DFT results

DFT (PBEsol) run on PdNiSi2 in Pmn21, neutral Ni vacancy, 32-atom cell finished: average displacement of first-nearest-neighbor atoms away from the defect site = -0.029 Å, largest displacement of a host atom = 0.128 Å
DFT-LDA run on HfTiS2Se2 in P2/m, neutral Ti-on-Hf antisite, 24-atom cell, from the pure elements (remark: doubtful: it includes the strain energy of another functional's geometry) finished: E_form = 0.8 eV
PBE+D3(BJ) run on 3R-MoS2 in R3m, sheet, 4 layers (remark: doubtful) finished: VBM depth below vacuum = 5.3 eV; vs expt.: MoS2 (2H monolayer, P63/mmc): ionisation energy 6.02 eV (monolayer, UPS)
DFT (PBE) run on SnGeSi4(100) in Imm2, no. 44, H-capped slab of thickness 4.0 Å finished: theoretical lowest direct bandgap = 1.523 eV
PET-MAD-S 1.6 (machine-learned potential) run on Si2GeC in P-4m2 finished: largest normal-mode wavenumber at the simulation cell's Brillouin-zone center = 650.9 cm-1
DFT-LDA run on Ca3Au3PSb2 in P-6, no. 174, S_Sb center (next to 6 Au and 3 Ca), S doping level: 16.7% finished: N(E) within ~0.4 eV of E_F = 0.151 states/eV per atom
DFT (PBEsol) run on ScInAl2O6(10-10) in P-3m1, no. 164, d_slab = 5.6 Å finished: VBM depth below vacuum = 6.4 eV
RPBE run on zinc-blende carborundum(110), H-capped slab of thickness 4.7 Å finished: electron affinity = 2.3 eV
revTPSS run on Ca3P2O8 in R-3m, no. 166 finished: cell volume per atom = 12 Å³/atom; vs expt.: volume 11.42 Å³/atom (diffraction)
HSE06@PBE run on alpha-cristobalite silicon(IV) oxide(001) in P4_32_12, no. 96, d_slab = 8.8 Å finished: VBM depth below vacuum = 9.5 eV; vs expt.: SiO2 (amorphous): ionisation energy 9.4 eV
DFT (PBE) run on Sc2InN3 in Immm, no. 71, neutral Vac_Sc center, 30-site supercell finished: average displacement of first-nearest-neighbor atoms away from the defect site = 0.171 Å, largest displacement of a host atom = 0.180 Å
LAK run on rock-salt tantalum(IV) carbide, neutral H_i center, 32-site supercell finished: N(E) within ~0.4 eV of E_F = 0.254 states/eV per atom
HSE06@PBE run on rock-salt lead monoselenide(001), d_slab = 6.1 Å finished: electron affinity = 3.0 eV; vs expt.: PbSe (Fm-3m): electron affinity 4.2 eV
MACE-MPA-0 (machine-learned potential) run on ordered AgAlSe0.5S1.5 in C2, no. 5 finished: ΔE_f = -0.7 eV atom⁻¹
DFT (PBE) run on Mg2SnS3 in Immm, no. 71 finished: directional harmonic mean hole mass ⟨1/m_h*⟩⁻¹ = 0.232 m_0
AM05 run on Ga3Al3P4Sb2 in Pmm2, no. 25, As_Sb center (next to 4 Ga), 1 out of 4 (remark: doubtful: it includes the strain energy of another functional's geometry) finished: substitution energy = -0.5 eV